Computed values

rev-vdW-DF2 predicts that Zr3PtS6Se2 [P3m1] has a formation energy of -1.33 eV per atom.

B3LYP gives LaPtSbO6 [P312] (-2.4% equibiaxial strain in (10-10)) a calculated Eg^dir of 4.608 eV.

PBEsol+DMFT predicts that LiLaNiSi [F-43m] has a largest long-lived d-shell local moment in the paramagnetic state of 0.017 Bohr magnetons and a largest instantaneous d-shell moment m_inst of 1.012 Bohr magnetons.

PBEsol+DMFT gives Co2NiPd [P2_1/m] a largest long-lived d-shell local moment in the paramagnetic state of 1.226 Bohr magnetons, a largest instantaneous d-shell moment m_inst of 1.761 Bohr magnetons and a quasiparticle mass enhancement of 3.040.

DFT-PBEsol predicts that MgIn2Se2Te2 [C2] (-2.4% equibiaxial strain in (001)) has an average volume per atom of 30.5 Å³/atom.

HSE12 gives C10H2I2O2S2 [P2_1/c] (at a pressure of 3 GPa) an effective mass of electrons of 1.94 m_0.

DFT-r2SCAN predicts that NbRuCo [P6_3/mmc] has a lattice parameter a of 4.216 Å, a c-axis length of 5.307 Å, a ρ_calc of 10.28 g/cm^3 and a ⟨dNN⟩ of 2.507 Å.

rev-vdW-DF2 predicts that CO2 [P42/mnm] (at 8 GPa) (remark: doubtful) has a harmonic average of the effective mass of holes over crystal directions of 1.852 m_0.

MACE-MPA-0 (machine-learned potential) predicts that SiGeO4 [I-4] has an average volume per atom of 16.3 Å³/atom.

DFT-r2SCAN predicts that AuAlTi2O6 [P4/mmm] (at a pressure of 6 GPa) has an average volume per atom of 10.7 Å³/atom.

PET-MAD-S 1.6 (machine-learned potential) gives Ba2Pt2Pd2P3 [I-4m2] a softest optical mode frequency at q = 0 (negative if unstable) of 61.85 cm^-1.

LC-ωPBE gives cyclodecasulfur (S) [C2/c] a calculated energy band gap of 8.21 eV. Measurements on S (orthorhombic, Fddd) find a band gap of 2.6 eV.

PBEsol+DMFT predicts that CoNiV2P4 [P-3m1] has a largest long-lived d-shell local moment in the paramagnetic state of 0.154 Bohr magnetons, a largest instantaneous d-shell moment m_inst of 1.818 Bohr magnetons and a quasiparticle mass enhancement of 1.209.

DFT (LDA) predicts that urea (CH4N2O) (remark: without LO-TO splitting) has a highest phonon wavenumber at q = 0 (without LO–TO splitting) of 3355 cm^-1. As measured, CH4N2O (P-421m) has a highest zone-centre phonon of 3453 cm⁻¹ (film, FTIR transmission).

DFT-PBEsol gives Cu2ZnGeTe4 [Ama2] (+0.75% [010] uniaxial strain) a strain energy per atom of 0.295 meV atom⁻¹ and a uniaxial normal stress (compression negative) of 0.461 GPa.

rev-vdW-DF2 gives Sc3Pd2In4 [P-6] a density of states N(E) averaged over approximately EF ± 0.2 eV of 0.389 states/eV per atom.

DFT (LDA) predicts that NaAg3HfS4 [Imm2] (remark: doubtful: it includes the strain energy of another functional's geometry) has a formation energy of -0.75 eV per atom.

HSE06+D3(BJ) predicts that TiMo2S6 [Cm] has a calculated Eg^dir of 0.561 eV.

DFT-r2SCAN predicts that ordered Cs0.5K0.5NbO3 [Amm2] (remark: doubtful) has a harmonic average of the effective mass of holes over crystal directions of 1.735 m_0.

DFT-PBEsol gives RuPdNi2B2 [Fmm2] (-1.6% biaxial strain in the (010) plane) an average volume per atom of 9.8 Å³/atom.

rev-vdW-DF2 predicts that AsSeBr [P3m1] has a B0 of 29 GPa.

DFT-r2SCAN gives CdBiAsO5 [P-1] (-3% biaxial strain in the (001) plane) an average volume per atom of 14.0 Å³/atom.

DFT-PBEsol gives Mg2CdY3Cu3 [Amm2] (-1.5% equibiaxial strain in (001)) a density of states N(E) averaged over approximately EF ± 0.2 eV of 0.788 states/eV per atom, a strain energy per atom of 3.314 meV atom⁻¹ and a mean in-plane stress σ∥ (positive = tensile) of -1.648 GPa.

DFT (LDA) gives TiSi2O6 [C2] (+3.6% [010] uniaxial strain) a calculated Eg^dir of 4.512 eV.

AM05 gives ordered Mg0.2Cd0.4Zn0.4O [Cm] an average volume per atom of 13.6 Å³/atom.

DFT-r2SCAN gives Pt2AgCuAl6 [P3m1] a formation energy of -0.58 eV per atom.

DFT-r2SCAN gives Ac2OH4 [R-3m] an elastic constant C13 of 34.65 GPa, an elastic constant C33 of 130.3 GPa, an elastic constant C44 of 31.77 GPa, a Poisson's ratio (Hill) of 0.319, a longitudinal wave speed cL in a polycrystal of 3.935 km/s and a S-wave velocity of the polycrystalline material of 2.030 km/s.

DFT-HSE06 predicts that Ti3Te [Pm-3n] (+1% [001] uniaxial strain) has a calculated energy band gap of 0.00 eV.

DFT-PBEsol predicts that SrSnO3 [R-3] has a ρ_calc of 5.748 g/cm^3, a ⟨dNN⟩ of 2.145 Å, a lattice parameter a of 5.620 Å, a c-axis length of 16.12 Å and an average nearest-neighbor distance at the 6-coordinate Sr site of 2.520 Å. Experiment gives SrSnO3 (perovskite, Pnma) a density of 6.434 g/cm³ (from unit-cell volume).

MACE-MPA-0 (machine-learned potential) gives IrAuS4 [P2/m] (+1.5% biaxial strain in the (001) plane) a strain energy per atom of 4.289 meV atom⁻¹ and a mean in-plane stress σ∥ (positive = tensile) of 2.315 GPa.

SOGGA predicts that NbCo2Al [Fm-3m] (on the lattice of NbIr2Al) has a density of states N(E) averaged over approximately EF ± 0.2 eV of 0.295 states/eV per atom, a ⟨vF⟩ of 3.473 10⁵ m/s, a spin polarisation of the electronic states near the Fermi level of 94.49 % and a maximum local spin moment of 1.092 Bohr magnetons. When unstrained NbCo2Al (Fm-3m) is measured, the ordered moment is 0.67 μB (for Co).

DFT-r2SCAN gives HfSi3C4 [Amm2] (Pm order) an average volume per atom of 11.7 Å³/atom.